With HSE06+D3(BJ), we obtain for Ti4S5Te3 (space group P3m1) (+2.4% uniaxial strain along [11-20], other dimensions held) a calculated VBM–CBM gap of 0.00 eV. With PBEsol+DMFT, we obtain for HfCo4Pt (space group F-43m) a calculated VBM–CBM gap of 0.00 eV. With HSE06, we obtain for CsRbCaCl4 (space group I4mm) a calculated VBM–CBM gap of 6.31 eV. With r2SCAN+rVV10+SOC, we obtain for MgZn3S4 (space group C2/m) (on the lattice of MgCd3S4) a calculated VBM–CBM gap of 1.62 eV. Measurements on Zn0.75Mg0.25S (alloy, P63mc) find a band gap of 3.95 eV (film, 300 K, optical transmission). Calculations on Ag4I3Cl (space group Pm-3m) with GW (G₀W₀@HSE06) yield a calculated VBM–CBM gap of 1.74 eV. With HSE06, we obtain for In2Ga2AlAs2Sb3 (space group Cm) a calculated VBM–CBM gap of 0.75 eV. Calculations on Co2PtGa3 (space group P4/mmm) with PBEsol yield a calculated VBM–CBM gap of 0.00 eV. With r²SCAN, we obtain for Ba2LaPt3Sn3 (space group R32) a calculated VBM–CBM gap of 0.00 eV. With HSE06, we obtain for GaAgTe4 (space group P2/m) (at 1 GPa) a calculated VBM–CBM gap of 0.00 eV. Calculations on Fe3PbSn2 (space group P6/mmm) with LDA (VWN) (remark: not the ground state) yield a calculated VBM–CBM gap of 0.00 eV. With DD-RSH-CAM, we obtain for NaLi2BiCl6 (space group R3) (on the lattice of NaLi2BiBr6) a calculated VBM–CBM gap of 6.72 eV. Calculations on Sb2SSeTe (space group P2_1/m) with HSEsol yield a calculated VBM–CBM gap of 0.41 eV. Calculations on CdAlSbSe (space group R3m) with HSE06 yield a calculated VBM–CBM gap of 1.23 eV. With HSE06, we obtain for Mg3ZnO4 (space group C2/m) a calculated VBM–CBM gap of 5.13 eV. With DD-RSH-CAM, we obtain for NaLi3Sr2S4 (space group Cm) a calculated VBM–CBM gap of 5.36 eV. With SG4, we obtain for B2AsN (space group P-4m2) (+1.5% biaxial strain in the (001) plane) a calculated VBM–CBM gap of 0.00 eV. Calculations on BaSrAg4Ge2Si2 (space group Amm2) (+1.5% biaxial strain in the (001) plane) with WC yield a calculated VBM–CBM gap of 0.00 eV. With SCAN0, we obtain for YSc2InN4 (space group Pmm2) (+2% biaxial strain in the (010) plane, other dimensions held) a calculated VBM–CBM gap of 2.78 eV. Calculations on KRb3Ag4Se4 (space group I4mm) with r²SCAN yield a calculated VBM–CBM gap of 0.95 eV. Calculations on Nb6WZn (space group I4/mmm) with r2SCAN+SOC yield a calculated VBM–CBM gap of 0.00 eV. With HSE06, we obtain for In5AlP4Sb2 (space group P3m1) (+0.75% uniaxial strain along [1-100]) a calculated VBM–CBM gap of 0.00 eV. Calculations on Al2S3 (space group Pbcn) (on the lattice of Ga2S3) with vdW-DF-C09 yield a calculated VBM–CBM gap of 2.60 eV. Measurements on unstrained Al2S3 (P61) find a band gap of 4.1 eV. With revTPSS, we obtain for Pd2AuZn3 (space group P4/mmm) (+1.5% biaxial strain in the (001) plane, other dimensions held) a calculated VBM–CBM gap of 0.00 eV. With AM05, we obtain for VTa3Nb2C6 (space group P3m1) a calculated VBM–CBM gap of 0.00 eV.